crystal; symmetry; system; functional; remark; result; expt.
H4CdO2F2; C2/m, no. 12; -; rev-vdW-DF2; -; formation energy -1.5 eV per atom; -
Hf5TiC4N2; C2/m, no. 12; -; PET-OMat-S (machine-learned potential); -; volume 12 Å³ per atom; -
SrCaMg2Zn2Ge4; C222, no. 21; -; DFT-PBEsol; -; volume 21 Å³ per atom; -
Be3HgZn3S7; R3m, no. 160; -; DFT-r2SCAN; -; computed smallest direct gap 1.742 eV; -
LuSF; R-3m; -; PET-OMat-S (machine-learned potential); -; volume 18 Å³ per atom; volume = 18.72 Å³/atom (diffraction)
Ti2MnPt2CoAl2; P-4m2, no. 115; -; PET-OMat-S (machine-learned potential); -; bulk modulus 178 GPa; -
YRhC; P42/mmc, no. 131; on the lattice of YCoC; DFT-HSE06; -; bulk modulus 175 GPa; -
TiN2O6F2; P-3m1, no. 164; -; rev-vdW-DF2; -; computed smallest direct gap 1.241 eV; -
Mn2Ni4PtPd; Pmmm, no. 47; +1.5% biaxial strain in the (001) plane; DFT-r2SCAN; -; magnetic moment 1.4 μB per atom; -
KHg2F5; Immm, no. 71; -; DFT-r2SCAN; -; electron effective mass 0.45 electron masses; -
Zr4SiN5; R-3m; -; DFT-PBEsol; doubtful; density of states within about 0.2 eV of the Fermi level 0.363 states/eV per atom; -
TaRh2Al5; Cm, no. 8; -; r²SCAN+SOC; doubtful: it includes the strain energy of another functional's geometry; formation energy -0.5 eV per atom; -